First-principles data

HSE06@PBE gives GeSi3O8 [P-4m2] (at 9 GPa) a computed lowest direct bandgap of 6.968 eV.
LDA gives GeSi2 [Imma, No. 74] (P = 4.5 GPa) a computed lowest direct bandgap of 0.758 eV.
HSE06@PBE predicts that GeSi2O6 [C2] (-2.25% biaxial strain in the (100) plane, other dimensions held) has a computed lowest direct bandgap of 6.515 eV.
r2SCANh predicts that alpha-PbO2-type tin(IV) oxide [Pbcn, No. 60] has a computed lowest direct bandgap of 2.878 eV. When SnO2 (Pbcn) is measured, the band gap is 3.74 eV (film, optical transmission).